Computed values

Calculations on In7P5As2 in R3m with PBEsol yield a volume of 26.2 Å³/atom.
With Stillinger-Weber (force field), we obtain for Cd₂ZnS₂Se in I4̄m2, tetragonal a volume of 23.9 Å³/atom.
Calculations on ordered Ta₀.₅Nb₀.₅Al₃ in P4/mmm, tetragonal with PBEsol yield a volume of 15.6 Å³/atom.
Calculations on Cd₂Zn₂S₃Se in P3m1, trigonal with PBEsol yield a volume of 22.7 Å³/atom.
With PBEsol, we obtain for MgCdSn₂O₆ in Pmn2₁, orthorhombic (biaxially strained by -0.75% in the (001) plane) a volume of 11.5 Å³/atom.
Calculations on magnesium germanium nitride in P3m1, trigonal with PBE+D3(BJ) yield a volume of 12.3 Å³/atom.
With r²SCAN, we obtain for Ba₃HfNb₂O₉ in P4/mmm, tetragonal a volume of 14.0 Å³/atom.
With vdW-DF-cx, we obtain for tellurium in Pmma, orthorhombic (remark: doubtful) a volume of 31.7 Å³/atom. In experiments on Te (P3221), the volume is 33.77 Å³/atom (diffraction).
With MACE-MPA-0 (machine-learned potential), we obtain for Mg2AgBiO4 in Pmc21 a volume of 14.0 Å³/atom.
Calculations on HfZr3O8 in Pmmm with MACE-MPA-0 (machine-learned potential) yield a volume of 11.3 Å³/atom.
With LDA, we obtain for cubic rhenium trioxide in Pm3̄m, cubic a volume of 12.7 Å³/atom. Measurements on ReO3 (Pm-3m) find a volume of 13.02 Å³/atom (diffraction).
With PET-OMat-S+D3(BJ) (machine-learned potential), we obtain for CuBiSCl2 in Cmcm a volume of 21.2 Å³/atom. When it is measured, the volume is 21.81 Å³/atom (diffraction).
Calculations on ZrRe2Mo in P2/m (at 10 GPa) with LDA yield a volume of 15.2 Å³/atom.
Calculations on potassium telluride in Fm3̄m, cubic with PET-OMAD-S (machine-learned potential) yield a volume of 44.2 Å³/atom. When it is measured, the volume is 46.50 Å³/atom (diffraction).
With r²SCAN, we obtain for anatase titanium dioxide a volume of 11.4 Å³/atom. Experiment gives TiO2 (I41/amd) a volume of 11.17 Å³/atom (diffraction).
With MACE-MPA-0 (machine-learned potential), we obtain for La₂PbSnO₆ in I4/m, tetragonal a volume of 15.8 Å³/atom.